ZrNbHg6 (Amm2) was studied in HSE06 hybrid DFT, where its computed electronic band gap equals 0.00 eV.

Within PET-OMat-S (machine-learned potential), Sn4Ge7C5 (Pm) is found to have a mean atomic volume of 19.1 Å³ per atom.

CdHfN2 (P3m1) was studied in r2SCAN meta-GGA, where its reciprocal of the direction-averaged inverse hole effective mass equals 0.391 m_e, its Voigt–Reuss–Hill shear modulus equals 64.08 GPa, its isotropic Young's modulus in the Voigt–Reuss–Hill (VRH) scheme equals 172.0 GPa, its elastic constant C11 equals 328.8 GPa and its elastic constant C12 equals 115.7 GPa.

TaCo2 (Cmcm) was studied in r2SCAN meta-GGA, where its enthalpy of formation equals -0.02 eV atom⁻¹.

C8H6BrN3O2 (P-1) (under 1 GPa pressure) was studied in r2SCAN+D3(BJ), where its mean atomic volume equals 10.0 Å³ per atom. Measurements on C8H6BrN3O2 (P-1) at ambient pressure find a volume of 11.27 Å³/atom (298 K, diffraction).

Sn2H2Cl4 (P2_1/c) (under 0.5 GPa pressure) was studied in TM, where its electron effective mass equals 1.42 m_e.

Within PBE0, ZnSiP2 (Pna2_1) is found to have a computed smallest valence-to-conduction band gap at the same k-point of 2.962 eV. In the lab, ZnSiP2 (I-42d) shows a smallest direct gap of 3.03 eV (80 K, thermoreflection).

Within GW (G0W0@r2SCAN), HgCr2O4 (I41/amd) (-2% biaxial strain in the (100) plane) is found to have a computed electronic band gap of 1.69 eV.

zinc-blende BeSe (F-43m) was studied in DFT (PBEsol), where its mean atomic volume equals 16.9 Å³ per atom.

Within rigid-ion Morse (force field), MgSc2GeO6 (P-6m2) is found to have an elastic constant C11 of 169.6 GPa, an elastic constant C12 of 269.3 GPa, an elastic constant C13 of 99.95 GPa, an elastic constant C33 of 187.3 GPa and an elastic constant C44 of 68.47 GPa.

Within r2SCAN meta-GGA, La2Zn5Al3 (P-4m2) is found to have an enthalpy of formation of -0.42 eV atom⁻¹.

Within r2SCAN+D3(BJ), Ti2Re2S7Te (Pm) is found to have a first-shell ⟨d⟩ at the Ti site of 2.398 angstrom.